Simulation summary

ZnSrOTe(100) surface (space group Cmc21), 4.2 Å film by r2SCAN+rVV10 → electron affinity 2.61 eV
PtRh8(100) surface (space group I4/mmm), 8.1 Å film by r2SCAN → density of states within about 0.2 eV of the Fermi level 1.629 states/eV per atom
Zn3AgRh2(010) surface (space group Cmmm), 6.3 Å film by vdW-DF3-opt1 → density of states within about 0.2 eV of the Fermi level 0.352 states/eV per atom
Sn5Ge3Si4 (space group P1), neutral silicon-site vacancy (next to 2 Si and 2 Sn), 24-atom cell by HSE06 → computed gap between filled and empty levels 0.000 eV
ScYN2(001) surface (space group I41/amd), 13.9 Å film by TASK → electron affinity 1.91 eV
Pd3Se4 (space group C2/m), (001) surface, 11.1 Å film by rMS-RPBEl → work function 5.13 eV
Ti2HfSiO8 (space group P2), selenium incorporated on the oxygen sublattice (next to 1 Si), 1 in 16 by HSE06 → computed widest gap near the Fermi level 3.104 eV, computed gap between filled and empty levels 3.104 eV
CoLaSr(001) surface (space group Cmcm), 9.8 Å film by HSE06 → work function 2.16 eV
BiNbO4 (space group C2/c), (010) surface, 11.2 Å film by HISS+SOC → computed smallest direct gap 3.997 eV [expt.: bulk BiNbO4 (P-1): band gap = 3.36 eV (powder, diffuse reflectance)]
strontium hafnate (space group Cmcm), indium incorporated on the strontium sublattice (4-fold site), 1 in 8 by vdW-DF-C09 → net spin moment of the cell 1 μB, largest spin moment on one atom 0.421 μB
Cu2NiLa(001) surface (space group P-1), 6.0 Å film by MACE-MPA-0 (machine-learned potential) → surface energy 0.82 J/m2
CaAg2GaS4 (space group I-42m) by r2SCAN → density of states within about 0.2 eV of the Fermi level 0.288 states/eV per atom
Au2Ti(101) surface (space group I4/mmm), 15.8 Å film by r2SCAN+D3(BJ)-ATM → magnetic moment 0.23 μB/atom
TiPt4Se10 (space group P-3m1), Bi substituting for Pt (site 1 of 2), 1 in 12 by r2SCAN+D3(BJ) → substitution energy 1.30 eV
Sn3Pd5Cu3 (space group Cm) by PBEsol → formation energy -0.35 eV/atom
Ni3Te2Se4(010) surface (space group C2/m), 5.5 Å film by HSE03 (remark: doubtful: it includes the strain energy of another functional's geometry) → surface energy 0.51 J/m2
Bi2Ni (space group Pa-3), lead incorporated on the bismuth sublattice, 1 in 16 by r2SCAN+SOC (remark: doubtful: it includes the strain energy of another functional's geometry) → substitution energy 0.13 eV
CuHfSc2(110) surface (space group P4/mmm), 4.4 Å film by LDA → work function 2.85 eV
CuSr (space group Pnma), hafnium incorporated on the strontium sublattice (7-fold site), 1 in 16 by HSE06 → substitution energy 1.71 eV
Al3Cu2Rh (space group P4/mmm), lead incorporated on the aluminum sublattice (next to 6 Al, 4 Cu and 4 Rh), 1 in 12 by r2SCAN-L → density of states within about 0.4 eV of the Fermi level 0.353 states/eV per atom
TiGa (space group I41/amd), (001) surface, 9.6 Å film by HSE06 → density of states within about 0.2 eV of the Fermi level 0.443 states/eV per atom
TiMo2Ga2 (space group P4/mbm), (100) surface, 6.7 Å film by HSE06 (remark: doubtful: it includes the strain energy of another functional's geometry) → surface energy 2.89 J/m2
Ca2Nb2O7 (space group Fd-3m), Rh substituting for Nb, 1 in 8 by r2SCAN → net spin moment of the cell 2 μB, largest spin moment on one atom 0.829 μB
NiHf6Te2 (space group P31m), neutral hafnium-site vacancy (11-fold site), 27-atom cell by SG4 → density of states within about 0.4 eV of the Fermi level 0.691 states/eV per atom